Simulation summary

crystal, space group, system, experimental value, method, remark, highest phonon wavenumber at q = 0 (without LO–TO splitting) [cm⁻¹]
Se6 Si1 Sn2, R3̄, same cell size and shape as Sn₂GeSe₆, -, r²SCAN+D3(BJ), without LO-TO splitting, 345
Al1 In2 N4 Sc1, P2/m, -, -, MACE-MPA-0 (machine-learned potential), without LO-TO splitting, 571
Na2Li2SnO4, C2/m, -, -, DFT (PBEsol), without LO-TO splitting, 586
Cu2ZnSnS4, I-4, +3% uniaxial strain along [001], "unstrained Cu2ZnSnS4 (I-4): highest zone-centre phonon = 352 cm⁻¹ (single crystal, polarised Raman scattering)", SevenNet-l3i5 (machine-learned potential), without LO-TO splitting, 313
As3 In5 P2, Imm2, -, -, GFN1-xTB (tight binding), without LO-TO splitting, 337
Al2 Ga1 P3, I4̄m2, +1% (001) biaxial strain, -, r2SCAN meta-GGA, without LO-TO splitting, 452
MnSbO2I, P21/m, -, -, r2SCAN meta-GGA, not the ground state; without LO-TO splitting, 573
F2 O6 P2 Zr1, P3̄m1, "+3% biaxial strain in (0001), no Poisson relaxation", -, r²SCAN+D3(BJ), without LO-TO splitting, 1114
AgCuHgPbTe4, I-4, on the lattice of AgCuHgGeTe4, -, DFT (PBEsol), without LO-TO splitting, 211
SiO2, P6322, -, "SiO2 (rutile (stishovite), P42/mnm): highest zone-centre phonon = 967 cm⁻¹ (Raman scattering)", AM05, without LO-TO splitting, 1245
Rb2CrCl4, I4/mmm, -, -, HISS, without LO-TO splitting, 290
Cu2 K1 Na1 Se2, P3̄m1, -3% (0001) biaxial strain, -, r2SCAN meta-GGA, without LO-TO splitting, 245
F2 O3 Te2, P1̄, "+2% biaxial strain in (001), no Poisson relaxation", -, r²SCAN+D3(BJ), without LO-TO splitting, 739
Ca1 F6 Li1 Y1, P3, -, -, PET-MAD-S 1.6 (machine-learned potential), without LO-TO splitting, 445
Co1 Fe2, I4/mmm, -, -, HISS, without LO-TO splitting, 328
C2 N2 Ta1 Ti3, P3m1, -, -, DFT (PBEsol), without LO-TO splitting, 649
Cd1 In2 O6 Zn2, R3m, -1.5% (112̄0) biaxial strain, -, SevenNet-0 (machine-learned potential), without LO-TO splitting, 624
Cd4 Mg1 O5, I4̄, -, -, r2SCAN meta-GGA, without LO-TO splitting, 518
titanium monoselenide (TiSe), P6₃/mmc, +0.5% [0001] uniaxial strain, -, PET-OMAD-S (machine-learned potential), without LO-TO splitting, 281
Se1 Sn1 Te1, P3̄m1, -, -, DFT-LDA, without LO-TO splitting, 182
BeCd3Te4, I-42m, -, -, DFT (PBEsol), without LO-TO splitting, 428
Be4 Se1 Te3, P4̄m2, at 2 gigapascals, -, PET-OMAD-S (machine-learned potential), without LO-TO splitting, 575
Fe1 Ge3 La1, I4mm, -0.75% (001) biaxial strain, -, HSE06 hybrid DFT, without LO-TO splitting, 316
Ga3B4P7, I-4m2, at 3 GPa, -, MACE-MPA-0 (machine-learned potential), without LO-TO splitting, 526
As2 Cs1 Mg4 P1, P4/mmm, +2% (100) biaxial strain, -, HSE06 hybrid DFT, without LO-TO splitting, 319
Au3 Cu1, P4/mmm, -, -, SevenNet-l3i5 (machine-learned potential), without LO-TO splitting, 181
Ag1 Li1 Se1, Cmme, same cell size and shape as LiAgS, -, DFT (PBEsol), without LO-TO splitting, 467
Pt1 Rh2 Ru1, I4̄m2, -, -, HSE06 hybrid DFT, without LO-TO splitting, 221
Cu1 Ir2 Ta1, Fm3̄m, -, -, HSE06 hybrid DFT, without LO-TO splitting, 202
Cd2 Mg2 S1 Te3, Pmm2, -, -, DFT (PBEsol), without LO-TO splitting, 329
Hf4 S5 Se3, P3m1, -, -, rVV10, without LO-TO splitting, 305
V3In, Pm-3n, -, -, DFT (PBEsol), without LO-TO splitting, 252